Simulation summary

Q: What does HISS give for SrCuGe in P63/mmc?
A: The calculated band gap is 0.0 eV.

Q: What does PBEsol give for an oP10-FeB$_{4}$(010) slab (10.5 Å film)?
A: The calculated band gap is 0.0 eV.
In the lab, bulk FeB4 (Pnnm) shows a band gap of 0 eV (a metal, no gap).

Q: What does rVV10 give for TaMoS$_{2}$Se$_{2}$ in P2/m, no. 10?
A: The calculated band gap is 0.0 eV.

Task: estimate the optB86b-vdW result for CaInBr$_{3}$ in Cmcm, no. 63.
Answer: calculated band gap 3.2 eV

Q: What does HSE06 give for an Y$_{4}$AgAl$_{3}$(110) slab in P4/mmm, no. 123 (12.6 Å film)?
A: The calculated band gap is 0.0 eV.

Q: What does HSE06 give for Te2SeSO8 in Cm?
A: The calculated band gap is 4.2 eV.

Q: What does HSE06 give for a Ti$_{6}$NO$_{2}$(11$\bar{2}$0) slab in P$\bar{3}$1m, no. 162 (10.2 Å film)?
A: The calculated band gap is 0.0 eV.

Q: What does HSE06 give for a Sc$_{3}$Ga$_{4}$Ge$_{2}$(10$\bar{1}$0) slab in P$\bar{6}$2m, no. 189 (17.8 Å film)?
A: The calculated band gap is 0.0 eV.